Calculated properties

In experiments on TeI4 (phase not stated), the formation enthalpy is -42 kJ/mol (298 K, e.m.f. of galvanic cells).
Q: What does RPBE give for TeI₄ (tellurium tetraiodide) (space group No. 141) (remark: it relaxed far from the starting structure)?
A: The E_form is -0.1 eV/atom.

In experiments on Sr2SnS3F2 (orthorhombic), the band gap is 3.06 eV.
Task: estimate the B3LYP result for Sr₂SnS₃F₂ (space group No. 62) (r2SCAN-optimized structure).
Answer: calculated bandgap 3.5 eV

Experiment gives Li3Al2 (R-3m) a = 4.508, c = 14.259 Å.
Q: What does revPBE give for Li₃Al₂ (space group No. 166)?
A: The unit-cell edge length a is 4.493 Å and the length of lattice vector c is 14.259 Å.

In the lab, Bi2Mo2O9 (P21/c) shows a volume of 14.81 Å³/atom (diffraction).
Task: estimate the HSEsol result for β-Bi₂Mo₂O₉.
Answer: mean atomic volume 14 A^3/atom

Experimentally, YMg (Pm-3m) has a volume of 27.65 Å³/atom (diffraction).
Q: What does r2SCANh give for B2 YMg (space group Pm-3m)?
A: The mean atomic volume is 28 A^3/atom.

Q: What does MS2 give for Ba₃Er₂P₄S₁₆ (space group No. 60) (remark: 4f levels left out)?
A: The calculated direct gap Eg^dir is 2.86 eV.

In experiments on Li2CdGeS4 (Pmn21), the band gap is 3.15 eV.
Q: What does optB88-vdW give for Li₂CdGeS₄ (space group No. 31)?
A: The calculated direct gap Eg^dir is 2.19 eV.

In experiments on Cr7C3 (Pnma), the formation enthalpy is -149.2 kJ/mol, or -0.1546 eV/atom (298 K, adiabatic oxygen combustion calorimetry).
Q: What does PBE+D3 give for Cr7C3 (space group Pnma)?
A: The E_form is -0.1 eV/atom.

Q: What does QSGW with the vertex give for Pb₂O₃ (lead sesquioxide) (space group No. 14) (r2SCAN-optimized structure)?
A: The calculated bandgap is 2.5 eV.

When CsMnBr3 (P63/mmc) is measured, the ordered moment is 3.5 μB (CsNiCl3 type, for Mn, 4.5 K).
Q: What does BEEF-vdW give for CsMnBr₃ (cesium manganese bromide) (space group No. 194)?
A: The spin magnetic moment μS on the manganese atom is 4.46 Bohr magnetons.

Experiment gives BP (F-43m) a volume of 11.68 Å³/atom (diffraction).
Task: estimate the RPBE result for zinc-blende boron phosphide.
Answer: mean atomic volume 12 A^3/atom

Measurements on CaV2O6 (C2/m) find a = 10.063, b = 3.674, c = 7.04 Å (powder, synchrotron X-ray diffraction, on the paper's own axes).
Q: What does vdW-DF-cx give for CaV2O6 (space group C2/m)?
A: The unit-cell edge length a is 9.968 Å, the lattice parameter b is 3.637 Å, the length of lattice vector c is 7.126 Å and the crystallographic angle β is 104.28 °.

As measured, Er3Al5O12 (Ia-3d) has a = 11.983 Å (295 K, diffraction).
Q: What does HSEsol give for ErAG (erbium aluminum garnet)?
A: The unit-cell edge length a is 11.846 Å.

In the lab, GdAlO3 (Pnma) shows a bulk modulus of 203 GPa.
Task: estimate the r2SCAN+D4 result for gadolinium aluminate perovskite (space group No. 62).
Answer: bulk modulus 207 GPa

Task: estimate the revPBE+D3 result for Ni₂VGa (space group No. 225).
Answer: E_form -0.3 eV/atom

In experiments on HgCr2Se4 (Fd-3m), the saturation moment per atom is 0.806 μB (spinel).
Q: What does revPBE+D3 give for spinel mercury chromium selenide (remark: D3 may have made this false)?
A: The magnetic moment is 0.9 μB per atom.